Computed values

LAK run on PdAl4Si (space group I41/amd) finished: density of states within about 0.4 eV of the Fermi level = 0.243 states/eV per atom
hybrid DFT (HSE06) run on cubic WGe (space group P2₁3) finished: volume = 15.2 Å³ per atom
BEEF-vdW run on tetragonal Rb₂BeO₂ (space group I4/mmm) finished: hole mass (harmonic mean over directions) = 2.699 m_e, shear modulus (Hill average) = 9.83 GPa, Young's modulus (Hill average) = 26.02 GPa, elastic constant C11 = 36.87 GPa, elastic constant C12 = 13.28 GPa
DFT (PBEsol) run on triclinic CuSnF₆ (space group P1̄), -4.5% [010] uniaxial strain finished: computed band gap = 0.18 eV
MACE-MPA-0 (machine-learned potential) run on tetragonal ScZrTi₂As₂ (space group I4mm) finished: formation energy = -1.00 eV per atom
PET-OMAD-S+D3(BJ) (machine-learned potential) run on rhombohedral In₃Ga₂Al₂As₇ (space group R3m) (remark: without LO-TO splitting) finished: highest zone-center phonon frequency = 371 cm⁻¹
DFT (PBEsol) run on tetragonal Zn₅GaSn (space group P4/mmm) finished: density of states within about 0.2 eV of the Fermi level = 0.330 states/eV per atom
GAM run on tetragonal MgIn₂Se₄ (space group I4̄2m) (remark: doubtful) finished: static dielectric constant = 10.6
rVV10 run on monoclinic SnHf₂S₂Se₄ (space group C2) finished: volume = 25.5 Å³ per atom
optB86b-vdW run on CGe2Si2 (space group R3m) (remark: doubtful: it includes the strain energy of another functional's geometry) finished: formation energy = 0.42 eV per atom
rVV10 run on trigonal ZrPtS₃Te (space group P3m1) finished: elastic constant C33 = 39.63 GPa, elastic constant C44 = 10.27 GPa, Poisson's ratio (Hill average) = 0.280
PET-OMat-S (machine-learned potential) run on monoclinic Sc₂Se₃ (space group P2₁/m) (remark: without LO-TO splitting) finished: highest zone-center phonon frequency = 299 cm⁻¹
DFT (r2SCAN) run on AgO (space group P42/mmc) finished: lowest optical phonon at the zone centre (negative if imaginary) = 115.5 cm⁻¹, resistivity from phonons at 300 K (in the basal plane) = 134.7 μΩ cm, resistivity from phonons at 300 K (along c) = 74.77 μΩ cm, electron-phonon coupling constant λ = 0.994, electrons' mean free path at 300 K = 1.763 nm
MS-B86bl run on monoclinic Sr₂PbO₄ (space group P2₁/m) finished: volume = 19.7 Å³ per atom [measured: Sr2PbO4 (Pbam): volume = 15.47 Å³/atom (diffraction)]
SevenNet-l3i5 (machine-learned potential) run on tetragonal LuRu₂B₂ (space group I4/mmm) (remark: doubtful: this method may have relaxed the cell to another structure than the given one) finished: lowest optical phonon at the zone centre (negative if imaginary) = 106.4 cm⁻¹
hybrid DFT (HSE06) run on tetragonal Y₄NiCu₃ (space group P4/mmm), at the lattice parameters of Sc₄NiCu₃ finished: density of states within about 0.2 eV of the Fermi level = 0.531 states/eV per atom